PET-OMAD-S (machine-learned potential) gives monoclinic ordered ZrPtSi0.25Ge0.75 in Pm a formation energy of -1.11 eV/atom.
DFT-PBEsol predicts that monoclinic ordered Ba0.5Ca0.5Se0.5Te0.5 in P21/m has a harmonic mean of the directional hole effective masses of 0.375 mₑ.
DFT-PBEsol predicts that orthorhombic Co2Cu2NiAg in Amm2 (1 + 1 superlattice) has a total magnetic moment per atom of 0.64 μB per atom.
DFT-PBEsol gives trigonal Ni2Sn3 in P-3m1 a DOS within ~0.4 eV of EF of 0.541 states/eV per atom, a modulus of rigidity (Hill average) of 22.31 GPa, an aggregate Young's modulus Y (VRH) of 62.07 GPa, a single-crystal elastic constant C11 of 144.3 GPa, a single-crystal elastic constant C12 of 83.82 GPa and a single-crystal elastic constant C13 of 81.50 GPa.
rSCAN predicts that BaPdRuSiGe in C222 (1 + 1 superlattice) has a volume per atom of 21.3 Å^3/atom.
DFT-r2SCAN predicts that rocksalt cadmium(II) telluride in Fm-3m has a volume per atom of 28.2 Å^3/atom. Experiment gives CdTe (F-43m) a volume of 34.01 Å³/atom (diffraction).
HSE12s predicts that AlB2-type yttrium diboride has a single-crystal elastic constant C33 of 376.9 GPa, a single-crystal elastic constant C44 of 177.1 GPa, a VRH Poisson's ratio of 0.131, a longitudinal sound velocity vl (polycrystalline) of 8.856 km s⁻¹, a polycrystalline transverse sound velocity of 5.771 km s⁻¹ and a Debye temperature from elastic constants of 822.6 K.
r2SCAN+rVV10 gives monoclinic ordered SnSe0.5S0.5 in Pm (1 + 1 superlattice) a volume per atom of 25.7 Å^3/atom.
LAK predicts that Cr2CN in P-6m2 (1 + 1 superlattice) has a DOS within ~0.4 eV of EF of 0.507 states/eV per atom.
DFT-r2SCAN gives monoclinic SnGe4C in Cm a length of lattice vector a of 12.82 Å, a unit cell dimension b of 3.824 Å, a c-axis length of 5.494 Å, a D_calc of 5.725 g/cm^3, a mean NN distance of 2.208 Å and a β angle of the conventional unit cell of 114.8 °.
MACE-MPA-0 (machine-learned potential) predicts that tetragonal SrFeCoP2 in I-4m2 has a single-crystal elastic constant C44 of 35.30 GPa, a maximum zone-centre phonon frequency ω_max of the modelled cell of 351.2 cm^-1, a VRH Poisson's ratio of 0.287, a longitudinal sound velocity vl (polycrystalline) of 5.365 km s⁻¹, a polycrystalline transverse sound velocity of 2.932 km s⁻¹ and a Debye temperature from elastic constants of 382.9 K.
DFT-r2SCAN predicts that tetragonal HfBiSb in P4/nmm (1 + 1 superlattice) has a DOS within ~0.4 eV of EF of 0.312 states/eV per atom, a modulus of rigidity (Hill average) of 32.08 GPa, an aggregate Young's modulus Y (VRH) of 85.34 GPa, a single-crystal elastic constant C11 of 125.8 GPa, a single-crystal elastic constant C13 of 46.04 GPa and a single-crystal elastic constant C33 of 147.9 GPa.
HSE12s predicts that orthorhombic ZrSn in Cmcm has a DOS within ~0.4 eV of EF of 0.395 states/eV per atom.
r2SCAN+rVV10 gives SrCaMo2O8 in I-4 (1 + 1 superlattice) a harmonic mean of the directional hole effective masses of 2.322 mₑ.
MACE-MPA-0 (machine-learned potential) predicts that Zr2Ir3Ni3 in Pmmm has a volume per atom of 14.7 Å^3/atom.
rSCAN gives trigonal SrCaMgH6 in P-3m1 (2 + 2 superlattice) a harmonic mean of the directional hole effective masses of 0.480 mₑ.